Computed values

Within DFT-LDA, zirconium incorporated on the niobium sublattice in NbSi2 in No. 151 (1 in 9) (remark: doubtful: it includes the strain energy of another functional's geometry) is found to have a substitutional energy of 0.04 eV.
Within DFT (PBEsol), the (010) surface of FePdNi in Imm2 (5.3 Å film) is found to have a DOS within ~0.2 eV of E_F of 1.229 states/eV per atom, a spin polarisation of the electronic states near the Fermi level of -67.91 % and a highest spin magnetic moment among all atomic sites of 3.050 μB.
Within DFT (r2SCAN), HfS4Sn in No. 74 is found to have an average electron effective mass of 0.24 mₑ.
Al10InN12Y in No. 2 was studied in DFT (PBEsol), where its average electron effective mass equals 0.51 mₑ.
Within PET-OMat-S (machine-learned potential), Cu4MnCdSn2S8 in Amm2 is found to have a bulk modulus B_0 of 64 GPa.
When CaH2 (Pnma) is measured, a = 5.925, b = 3.581, c = 6.776 Å (diffraction, on the paper's own axes) and the density is 1.9 g/cm³ (orthorhombic, calculated from unit cell). cotunnite-type CaH2 was studied in DFT (PBE), where its length of lattice vector a equals 5.902 Å, its lattice parameter b equals 3.571 Å, its c equals 6.766 Å, its ρ_calc equals 1.961 g cm⁻³, its average distance from each atom to its closest neighbor equals 2.291 Å and its minimum interatomic distance equals 2.243 Å.
A neutral C interstitial in TiAg in P4/nmm (32-atom cell, Ag-rich) was studied in DFT (PBE) (remark: doubtful: it includes the strain energy of another functional's geometry), where its energy of formation equals 0.20 eV.
Within DFT (PBEsol), arsenic incorporated on the sulfur sublattice (site 2 of 3) in CNa2SSr2 in No. 174 (1 in 6) is found to have a length of lattice vector a of 7.293 Å, a c of 8.517 Å, an average nearest-neighbor distance at the 9-coordinate dopant site of 3.055 Å and a relative change in volume per atom of 1.368 %.
The (11-20) surface of SeTe4Zn5 in No. 160 (8.5 Å film) was studied in DFT (r2SCAN), where its computed band gap equals 2.24 eV.
Cd2HgS2Se in Cm was studied in DFT (r2SCAN), where its computed width of the largest electronic gap close to E_F equals 0.713 eV and its computed HOMO-LUMO energy gap ΔE_HL equals 0.713 eV.
Within MACE-MPA-0 (machine-learned potential), a neutral germanium vacancy (4-fold site) in Be2CaGe2 in No. 129 (30-atom cell, from the pure elements) is found to have an energy of formation of 0.72 eV.
The (001) surface of B27 SiTi (5.0 Å film) was studied in DFT (PBE), where its average distance from each atom to its closest neighbor equals 2.472 Å, its geometric slab thickness excluding atomic radii equals 4.347 Å and its minimum interatomic distance equals 2.386 Å.
Within DFT (PBE), the (110) surface of CrNbP2W2 in No. 99 (6.8 Å film) (remark: doubtful) is found to have an E_vac − E_F of 4.64 eV.
Measurements on BeBr2 (Ibam) find a formation enthalpy of -353.5 kJ/mol (298.15 K). Within r2SCAN+rVV10, alpha-BeBr2 (remark: doubtful: it includes the strain energy of another functional's geometry) is found to have a formation energy from the elements of -1.34 eV atom⁻¹.
Boron incorporated on the silicon sublattice (site 3 of 5) in C4GeSi5 in No. 8 (1 in 15) was studied in DFT (PBEsol), where its substitutional energy equals 0.07 eV.
TiCoCuAl in P4mm was studied in DFT (PBE), where its DOS within ~0.2 eV of E_F equals 0.704 states/eV per atom and its avg. Fermi velocity v_F equals 2.994 10⁵ m/s.